PBEsol, quasi-harmonic to first order gives LiP3Si2 [Imm2] a PBEsol coefficient of linear thermal expansion (CLTE) at 300 K, averaged over the three axes of 4.4 10⁻⁶/K, an average α_L (PBEsol, 300–1000 K) of 6.0 10⁻⁶/K and a thermodynamic Gruneisen parameter γ_th from PBEsol at T = 300 K of 0.49.

r2SCAN gives Na3As-type Na3Sb a magnetization M of 0.0 μB/atom.

r2SCAN gives Cu3NiSi4Y4 [Pm] a magnetization M of 0.0 μB/atom.

PBEsol predicts that AgH2Pd2 [I4/mmm] has a magnetization M of 0.0 μB/atom.

phonons alone in r²SCAN, at 300 K predicts that Ca2Pd3Au [R-3m] has an electron mean free path λ at 300 K (r2SCAN) of 14.4 nm.

phonons alone in r²SCAN, at 300 K gives CsCl-type GaRh an electron mean free path λ at 300 K (r2SCAN) of 13.6 nm.

HSE06 predicts that Au3K3P2 [R-3m] has a computed E_g of 1.7 eV.

HSE06 predicts that CuKSe3Zr [Cmcm] has a computed E_g (direct) of 1.02 eV, a density of 4.84 g cm⁻³ and an energy relative to competing phases of -48 meV/atom. Experiment gives it a band gap of 0.9 eV (powder, diffuse reflectance).